Computed values

At the PET-OMat-S (machine-learned potential) level, orthorhombic KEuPd$_{5}$Zn$_{5}$ in Cmm2 shows a volume of 18.8 Å³ per atom.

At the GGA-PBE level, tetragonal ordered PbHf$_{0.5}$Ti$_{0.5}$O$_{3}$ in I4/m ((001) plane strained biaxially by +1.6%) shows a volume of 13.6 Å³ per atom.

At the PET-MAD-S 1.6+D3(BJ) (machine-learned potential) level, monoclinic AsSbSe$_{2}$Te in P2/m shows a volume of 26.6 Å³ per atom.

At the GGA-PBE level, monoclinic NbAsI in Cm (-4.5% uniaxial deformation along [100]) shows a volume of 26.2 Å³ per atom.

According to GGA-PBE, HfTiGeSi3 in C2 (-1.6% biaxial strain in the (010) plane) has a volume of 15.3 Å³ per atom.

According to MACE-MPA-0 (machine-learned potential), rhombohedral Li$_{2}$NbOsO$_{6}$ in R$\bar{3}$ has a volume of 10.8 Å³ per atom.

According to GGA-PBE, TiHfCN in R3m has a volume of 11.0 Å³ per atom.

At the PET-OMat-S+D3(BJ) (machine-learned potential) level, rhombohedral InBPSb in R3m shows a volume of 21.6 Å³ per atom.

According to GGA-PBEsol, monoclinic Pt$_{3}$PdGe$_{2}$Si$_{2}$ in Pm (-0.8% uniaxial deformation along [100]) has a volume of 15.4 Å³ per atom.

According to MACE-MPA-0+D3(BJ) (machine-learned potential), hexagonal TiSi$_{3}$O$_{8}$ in P$\bar{6}$m2 (P$\bar{6}$m2-ordered, unlike-pair fraction 30%) has a volume of 18.8 Å³ per atom.

According to DFT-LDA, CuAu-ordered InGaSb2 in P-4m2 has a volume of 30.7 Å³ per atom.

According to GFN1-xTB (tight binding), hcp copper in P6$_{3}$/mmc ((10$\bar{1}$0) plane strained biaxially by +1.5%) has a volume of 14.2 Å³ per atom. Measurements on unstrained Cu (Fm-3m) find a volume of 11.50 Å³/atom (diffraction).

According to vdW-DF-cx, hexagonal nickel(II) selenide in P6$_{3}$/mmc has a volume of 15.4 Å³ per atom. As measured, it has a volume of 15.51 Å³/atom (diffraction).

According to DFT-LDA, hexagonal SbB$_{2}$N$_{3}$ in P6$_{3}$/mcm has a volume of 10.6 Å³ per atom.

At the SevenNet-l3i5 (machine-learned potential) level, B1 zirconium mononitride (-0.8% uniaxial deformation along [110]) shows a volume of 12.2 Å³ per atom. Experimentally, unstrained ZrN (Fm-3m) has a volume of 11.99 Å³/atom (diffraction).

According to PET-OMAD-S (machine-learned potential), trigonal YAlN$_{2}$ in P3m1 ((0001) plane strained biaxially by -0.8%) has a volume of 13.9 Å³ per atom.

According to MACE-MPA-0 (machine-learned potential), monoclinic Au$_{2}$AsPO$_{8}$ in C2 (remark: doubtful: it relaxed to a cell whose proportions differ from the given one's by over 8%) has a volume of 16.3 Å³ per atom.

According to PBE+D3(BJ), WVS4 in P-6m2 (+0.5% biaxial strain in the (0001) plane) has a volume of 17.1 Å³ per atom.

According to PET-OMAD-S (machine-learned potential), monoclinic ordered Sc$_{0.5}$Al$_{0.5}$N in C2/m has a volume of 9.8 Å³ per atom.

At the PET-MAD-S 1.6 (machine-learned potential) level, trigonal Cs$_{2}$TiWBr$_{6}$ in P$\bar{3}$m1 shows a volume of 30.5 Å³ per atom.

According to PET-OMat-S (machine-learned potential), PdNi3In2 in P-6m2 has a volume of 16.6 Å³ per atom.

According to LAK, tetragonal ordered PbS$_{0.5}$Se$_{0.5}$ in P4/mmm (-2% uniaxial deformation along [001]) has a volume of 29.3 Å³ per atom.

According to GGA-PBE, H4MgO2Cl2 in C2/m has a volume of 13.6 Å³ per atom. When it is measured, the volume is 12.65 Å³/atom (298 K, diffraction).

At the GGA-PBE level, tetragonal LaSi$_{2}$NbO$_{8}$ in I$\bar{4}$m2 shows a volume of 12.1 Å³ per atom.